DFT results

r2SCAN+rVV10 predicts that 2H-WSe2 [P63/mmc] (+3% biaxial strain in the (0001) plane) has a lowest optical phonon at the zone centre (negative if imaginary) of 21.14 cm⁻¹, a mean lattice thermal conductivity at 300 K of 33.03 W/(m K), a lattice thermal conductivity across the c axis at 300 K of 48.35 W/(m K), a lattice thermal conductivity along the c axis at 300 K of 2.400 W/(m K) and a mean lattice thermal conductivity at 300 K with a single isotope of each element of 35.13 W/(m K). Measurements on unstrained WSe2 (P63/mmc) find a thermal conductivity of 2.45 W/(m K) (along c, 295 K, time-domain thermoreflectance) and a thermal conductivity of 40 W/(m K) (in the basal plane, 295 K, time-domain thermoreflectance).
r2SCAN+D4 gives orthorhombic ordered Ba0.5Sr0.5O2 [Cmmm] ((100)-plane biaxial strain: -0.5%) a lowest optical phonon at the zone centre (negative if imaginary) of -91.75 cm⁻¹, a mean electronic relative permittivity of 3.256 and a long-wavelength refractive index (mean over directions) of 1.804.
MACE-MPA-0 (machine-learned potential) gives tetragonal TiCoPtGa [I-4m2] (at 2 GPa) a lowest optical phonon at the zone centre (negative if imaginary) of 110.5 cm⁻¹.
r²SCAN gives Lu6TeS12 [R-3] (on the lattice of Sc6TeS12) a lowest optical phonon at the zone centre (negative if imaginary) of 64.95 cm⁻¹.